Calculations on Y3PtZn2 (P4/mmm) with BEEF-vdW yield a density of states within about 0.2 eV of the Fermi level of 0.694 states/eV per atom.
Measurements on CsGaTe2 (C2/c) find a volume of 38.40 Å³/atom (diffraction). With SOGGA, we obtain for CsGaTe2 (C2, No. 5) a volume of 44.9 Å³ per atom.
Calculations on Ga3AlPAs3 (P3m1) (+2% biaxial strain in the (0001) plane, other dimensions held) with GFN1-xTB (tight binding) (remark: without LO-TO splitting) yield a highest zone-center phonon of 325 cm⁻¹.
Experiment gives CoPt (P4/mmm) an ordered moment of 1.7 μB (for Co, on a powder). With HSE06, we obtain for L10 CoPt a density of states within about 0.2 eV of the Fermi level of 0.391 states/eV per atom, a spin polarisation near the Fermi level of -44.48 % and a largest spin moment on one atom of 2.360 μB.
With PET-MAD-S 1.6 (machine-learned potential), we obtain for Br4GeK2 (C2/m, No. 12) a formation energy of -1.48 eV per atom.
Calculations on SSiTe (R-3m, No. 166) with r²SCAN+D3(BJ) yield a density of states within about 0.2 eV of the Fermi level of 0.316 states/eV per atom.
Calculations on InGa4As2P3 (R3m) with PBEsol yield a formation energy of -0.31 eV per atom.
With MS-B86bl, we obtain for MnPd2Pt (P4/mmm, No. 123) a theoretical band gap of 0.00 eV.